Computed values

Cd4Te3Se (space group No. 215); Stillinger-Weber (force field) (remark: without LO-TO splitting); highest-frequency Γ mode without LO–TO splitting 228 cm^-1
Ga3InN4 (space group No. 6), uniaxial strain ε = -2% along [010]; PBE (remark: without LO-TO splitting); highest-frequency Γ mode without LO–TO splitting 670 cm^-1
HfZrTi3N5 (space group Imm2); PET-OMat-S (machine-learned potential) (remark: without LO-TO splitting); highest-frequency Γ mode without LO–TO splitting 566 cm^-1
In2Pb2O5 (space group No. 46); SevenNet-l3i5 (machine-learned potential) (remark: without LO-TO splitting); highest-frequency Γ mode without LO–TO splitting 600 cm^-1
Si2GeSn (space group No. 115), under biaxial strain of -0.5% in the (110) plane; r²SCAN (remark: without LO-TO splitting); highest-frequency Γ mode without LO–TO splitting 385 cm^-1
InNiPt2 (space group No. 12); PET-OMat-S (machine-learned potential) (remark: without LO-TO splitting); highest-frequency Γ mode without LO–TO splitting 208 cm^-1
MoNb (space group No. 65), [010]–[100] shear strain: +1.5%; PBE (remark: without LO-TO splitting); highest-frequency Γ mode without LO–TO splitting 240 cm^-1
Hf2PbBaO6 (space group No. 123), -4.5% biaxial (001) strain at constant perpendicular cell length; MACE-MPA-0 (machine-learned potential) (remark: without LO-TO splitting); highest-frequency Γ mode without LO–TO splitting 752 cm^-1
Ba2LaSbS6 (space group Fm-3m); PET-OMAD-S (machine-learned potential) (remark: without LO-TO splitting); highest-frequency Γ mode without LO–TO splitting 402 cm^-1
Al2CoRu (space group No. 123), P = 3 GPa; PBEsol (remark: without LO-TO splitting); highest-frequency Γ mode without LO–TO splitting 396 cm^-1
hexagonal CdS; PBEsol (remark: without LO-TO splitting); highest-frequency Γ mode without LO–TO splitting 296 cm^-1; vs experimental value: CdS (F-43m): highest zone-centre phonon = 246 cm⁻¹ (film, 4.1 nm, 100 K, in situ resonant Raman)
PTaO4 (space group No. 63); PBE (remark: without LO-TO splitting); highest-frequency Γ mode without LO–TO splitting 1031 cm^-1